Computed values

formula & space group & system & theory & result & experiment \\
\hline
NaSe & P63/mmc & - & DFT (r2SCAN) & direction-averaged lattice contribution to the thermal conductivity at 300 K 1.254 W/m-K; lattice contribution to the thermal conductivity normal to the c axis at 300 K 1.377 W/m-K; κL,c(300 K) 1.008 W/m-K; directionally averaged lattice thermal conductivity at 300 K without isotope scattering 1.264 W/m-K & - \\
InBN2 & P-4m2 & +0.75% biaxial strain in the (110) plane & PET-MAD-S 1.6 (machine-learned potential) & direction-averaged lattice contribution to the thermal conductivity at 300 K 28.40 W/m-K; lattice contribution to the thermal conductivity normal to the c axis at 300 K 29.62 W/m-K; κL,c(300 K) 25.96 W/m-K; directionally averaged lattice thermal conductivity at 300 K without isotope scattering 28.57 W/m-K & - \\
zircon-type yttrium orthovanadate & - & - & DFT-PBEsol & direction-averaged lattice contribution to the thermal conductivity at 300 K 8.579 W/m-K; lattice contribution to the thermal conductivity normal to the c axis at 300 K 7.551 W/m-K; κL,c(300 K) 10.63 W/m-K; directionally averaged lattice thermal conductivity at 300 K without isotope scattering 8.587 W/m-K & thermal conductivity = 12.1 W/(m K) (along c, 295 K, quasi-one-dimensional flash method), thermal conductivity = 8.9 W/(m K) (in the basal plane, 295 K, quasi-one-dimensional flash method), thermal conductivity = 9.5 W/(m K) (single crystal, along c, undoped, approximate literature average) \\
wulfenite (lead molybdate) & I4₁/a, #88 & - & PET-MAD-S 1.6 (machine-learned potential) & direction-averaged lattice contribution to the thermal conductivity at 300 K 1.224 W/m-K; lattice contribution to the thermal conductivity normal to the c axis at 300 K 1.306 W/m-K; κL,c(300 K) 1.060 W/m-K; directionally averaged lattice thermal conductivity at 300 K without isotope scattering 1.227 W/m-K & thermal conductivity = 1.5 W/(m K) (same along a and c), thermal conductivity = 1.5 W/(m K) (295 K, quoted from Pinnow et al.), thermal conductivity = 1.5 W/(m K) (along c) \\
CaMg₃Te₄ & P4̄3m, #215 & - & PET-OMat-S (machine-learned potential) & direction-averaged lattice contribution to the thermal conductivity at 300 K 3.551 W/m-K; directionally averaged lattice thermal conductivity at 300 K without isotope scattering 3.625 W/m-K & - \\
TiGe₃O₈ & C222, #21 & - & DFT (r2SCAN) & direction-averaged lattice contribution to the thermal conductivity at 300 K 21.36 W/m-K; directionally averaged lattice thermal conductivity at 300 K without isotope scattering 21.80 W/m-K & - \\
TiSi₃C₄ & P3m1, #156 & at 2.5 GPa & PET-OMAD-S (machine-learned potential) & direction-averaged lattice contribution to the thermal conductivity at 300 K 134.7 W/m-K; lattice contribution to the thermal conductivity normal to the c axis at 300 K 172.1 W/m-K; κL,c(300 K) 59.80 W/m-K; directionally averaged lattice thermal conductivity at 300 K without isotope scattering 152.0 W/m-K & - \\
Zn₂SeTe & P4̄m2, #115 & - & PET-OMAD-S (machine-learned potential) & direction-averaged lattice contribution to the thermal conductivity at 300 K 12.40 W/m-K; lattice contribution to the thermal conductivity normal to the c axis at 300 K 12.64 W/m-K; κL,c(300 K) 11.91 W/m-K; directionally averaged lattice thermal conductivity at 300 K without isotope scattering 12.84 W/m-K & - \\